First-principles data

We ran PET-OMat-S (machine-learned potential) on CuNiMg₄ (space group I422) and found that its C44 is 30.94 GPa, its Poisson's ratio νH in the Hill approximation is 0.303, its polycrystalline P-wave velocity is 5.142 km s⁻¹, its shear sound speed (polycrystalline) is 2.735 km s⁻¹ and its Debye temperature from elastic constants is 350.6 K.
When CsLiSnBr6 (space group P312) is calculated with GGA-PBEsol, the volume per atom is 36.9 Å³/atom.
We ran HSE06+D3(BJ) on InGaO3 (space group Cmc21) and found that its theoretical energy gap is 3.40 eV. In the lab, InGaO3 (β-Ga2O3 type, C2/m) shows a band gap of 3.3 eV (approximate).
We ran GGA-PBEsol on Cs2S2O5 (space group P1) and found that its bulk modulus B0 is 14 GPa.
When Pd₂Au₃ (space group Immm) is calculated with SevenNet-0 (machine-learned potential), the enthalpy of formation is -0.09 eV/atom.
When TaCo2Al (space group Fm-3m) (-2.25% biaxial strain in the (001) plane) is calculated with optB88-vdW (remark: without LO-TO splitting), the ω_max(Γ) is 322 cm⁻¹.
When ScRh5 (space group Cmmm) is calculated with GGA-PBEsol, the density of states within about 0.4 eV of the Fermi energy is 1.152 states/eV per atom and the largest normal-mode wavenumber at the simulation cell's Brillouin-zone center is 259.3 cm⁻¹.
We ran GGA-PBEsol on Al₂Pt₄TiY (space group P6̄m2) and found that its enthalpy of formation is -1.05 eV/atom.
When CuZrGe₂ (space group P4/nmm) is calculated with HSE, the enthalpy of formation is -0.54 eV/atom.
We ran PET-OMat-S (machine-learned potential) on WNb₂HfO₁₀ (space group P4mm) and found that its volume per atom is 14.9 Å³/atom.
When ordered Na₀.₅Li₀.₅BeSb (space group P3̄m1) is calculated with GGA-PBEsol, the harmonic average of the effective mass of holes over crystal directions is 0.298 m0, the shear modulus (VRH average) is 24.55 GPa, the polycrystalline Young's modulus (Hill) is 60.74 GPa, the C11 is 122.5 GPa and the C12 is 23.46 GPa.
When MgCa₃ (space group Pm3̄m) is calculated with LDA (remark: doubtful), the average electron speed at the Fermi level is 3.267 10⁵ m/s.
We ran GGA-PBEsol on MgNaBN₂ (space group I4̄m2) (-0.75% uniaxial strain along [001]) (remark: without LO-TO splitting) and found that its ω_max(Γ) is 1685 cm⁻¹.
When thortveitite-type Sc₂Si₂O₇ (-1.5% biaxial strain in the (100) plane) is calculated with r²SCAN, the volume per atom is 11.3 Å³/atom. As measured, unstrained Sc2Si2O7 (C2/m) has a volume of 11.47 Å³/atom (diffraction).
When Sc₂MgTe₄ (space group R3̄m) is calculated with r2SCAN+rVV10+SOC, the enthalpy of formation is -1.27 eV/atom.
We ran GGA-PBEsol on MgLiNaCl₄ (space group P2/m) and found that its volume per atom is 21.4 Å³/atom.
We ran GGA-PBEsol on BeK₂O₂ (space group I4/mmm) (remark: doubtful) and found that its harmonic average of the effective mass of holes over crystal directions is 2.441 m0.
When KN₃ (space group R3̄m) is calculated with mBEEF, the volume per atom is 20.5 Å³/atom. Experimentally, KN3 (I4/mcm) has a volume of 16.62 Å³/atom (diffraction).
We ran r²SCAN on In₂BP₃ (space group I4̄m2) (+1.5% uniaxial strain along [001]) (remark: without LO-TO splitting) and found that its ω_max(Γ) is 612 cm⁻¹.
When BaSr2W2O9 (space group R3m) is calculated with r²SCAN (remark: doubtful: the cell and its end members may not have kept one structure), the excess enthalpy over a mechanical mixture of R3̄m Ba₃W₂O₉ and R3̄m Sr₃W₂O₉ is 3.670 meV/atom.
When YCr2SiP (space group I4mm) is calculated with r2SCAN+SOC (remark: not the ground state), the density of states within about 0.2 eV of the Fermi energy is 0.590 states/eV per atom, the highest spin magnetic moment among all atomic sites is 2.474 Bohr magnetons and the maximum absolute local orbital moment is 0.006 Bohr magnetons.
When SnLa₃O (space group Pm3̄m) (+0.8% biaxial strain in the (001) plane) is calculated with AM05, the volume per atom is 25.2 Å³/atom.
We ran GGA-PBEsol on In₃CsBr₄ (space group Cmmm) (remark: without LO-TO splitting) and found that its ω_max(Γ) is 101 cm⁻¹.
When Au₂AgY (space group P4/mmm) is calculated with PET-OMAD-S (machine-learned potential), the enthalpy of formation is -0.44 eV/atom.